## CuAu-ordered InGaP2 in P-4m2, +2% biaxial strain in the (001) plane, other dimensions held
GLLB-SC results
calculated smallest direct gap: 1.267 eV
measured: unstrained InGaP2 (alloy, F-43m): band gap = 1.9 eV (295 K)

## Al3As2Sb in P3m1, +1.5% uniaxial strain along [0001], other dimensions held
GW (G₀W₀@PBE) results
calculated smallest direct gap: 1.185 eV

## rhombohedral In3ScO6 in R3, No. 146
HSE03 results
calculated smallest direct gap: 3.359 eV

## monoclinic ordered W0.5Mo0.5SSe in Pm, No. 6, +3% biaxial strain in the (001) plane
GW (G₀W₀@PBE) results
calculated smallest direct gap: 1.830 eV
measured: W0.5Mo0.5SSe (alloy, P63/mmc): optical gap = 1.74 eV (nanostructure, UV-Vis absorbance)